Simulation summary

Q: What does r²SCAN give for Al3LaGe3 in P6_3/mmc?
A: The magnetization M is 0.00 Bohr magnetons per atom.

Task: estimate the r2SCAN+rVV10 result for GeSiS4 in I-4.
Answer: shear modulus μ 20 GPa and elastic modulus (E) 49 GPa

Task: estimate the GGA-PBEsol result for the (0001) surface of BaCu4As2 in R-3m.
Answer: electron work function 1.81 eV

Q: What does r2SCAN, from the Fermi surface give for AlCo2Gd2 in Immm?
A: The ⟨ω_p⟩ is 3.49 eV.

Q: What does r2SCAN0 give for Mg2SiO4 in Fd-3m?
A: The magnetization M is 0.00 Bohr magnetons per atom.

Task: estimate the r2SCAN, against HSE06's band edges result for O vacancy in BaTiO3 in Amm2.
Answer: energy separation between the deepest defect level and the nearest band edge 0.32 eV

Task: estimate the RPA on RPBE's orbitals, for r2SCAN's lowest face result for AlSc3N in Pm-3m.
Answer: RPA surface energy 1.60 J/m2

Task: estimate the r2SCAN+rVV10 result for a neutral missing Zn atom in SnZnSb2 in I-42d.
Answer: net moment change per monovacancy (ΔM_vac) 0.00 Bohr magnetons

Q: What does an estimate of Ce³⁺'s light (PBEsol ΔSCF and a learned potential's force constants, scaled to measurement) give for Gd3YO6 in R-3?
A: The estimated photon energy of 5d → 4f emission from trivalent cerium is 3.07 eV.

Q: What does r²SCAN give for the (11-1) surface plane of NiTeO4 in P2_1/c (slab: large)?
A: The E_ads of NH3 (r2SCAN) is -1.80 eV.

Q: What does r2SCAN+U give for TlSbF6 in R-3m?
A: The crystallographic density D_x is 5.46 g/cm³ and the ΔE vs. competing phases is 6 meV/atom.

Task: estimate the r²SCAN result for ordered Zr0.5Ti0.5 in Pmma.
Answer: V/N 20.5 A^3/atom